Calculated properties

| Compound | Space group | experimental value | Functional | Atomic volume [A^3/atom] |
|---|---|---|---|---|
| Hf1 Ta5 | Cmmm | - | r2SCAN | 18.7 |
| C10H13NOS | P-1 | - | r2SCAN+rVV10 | 9.3 |
| O2 V1 | Pnma | O2 V1 (P21/c): volume 9.79 Å³/atom (diffraction) | r2SCAN+U | 11.0 |
| Ca2MgGe2O7 | P-421m | - | r2SCAN | 13.7 |
| Np1 Rb3 Se6 Sr2 | C2/m | - | r2SCAN+rVV10 | 32.8 |
| Ag1 In1 La2 Se5 | Cmc2₁ | - | r2SCAN+rVV10 | 25.2 |
| S1 Y2 Zn1 | Cmcm | - | r2SCAN | 22.4 |
| Mn2I3Br | P3m1 | - | r2SCAN+U+rVV10 | 32.2 |
| As1 Bi1 C2 Zr4 | P6̄m2 | - | r2SCAN | 17.6 |
| Ba2CeUAs4 | P2/m | - | r2SCAN+rVV10 | 30.5 |
| C12H32Br2CuO10 | P-1 | - | r2SCAN+rVV10 | 8.9 |
| Ga2 In3 Y2 | Cmmm | - | r2SCAN | 23.8 |
| Bi2 O8 Pd3 Rh1 | P1̄ | - | r2SCAN | 12.7 |
| Cr2 O6 V1 | Pbcn | - | r2SCAN+U | 10.2 |
| Ag1 Cs2 F6 Li1 | P3̄m1 | - | r2SCAN | 17.8 |
| As1 P1 Y2 | R3̄m | - | r2SCAN | 23.8 |
| Ce1 Cl6 In2 Na1 | C2/m | - | r2SCAN+U | 30.5 |
| Mg1 Mo2 O4 | Cm | - | r2SCAN+U | 11.7 |
| Au2 Ta1 Zn1 | P4/mmm | - | r2SCAN | 16.5 |
| ScMgZr2 | P4mm | - | r2SCAN | 23.3 |
| Fe1 Ga1 Ni1 Ti1 | F4̄3m | - | r2SCAN | 12.5 |
| As1 Cs2 Te3 | P2₁/c | - | r2SCAN+rVV10 | 42.1 |
| Ag1 Pu2 S4 | Fd3̄m | - | r2SCAN+rVV10 | 25.8 |
| Au2 Bi8 Rh3 | Cmmm | - | r2SCAN+rVV10 | 25.0 |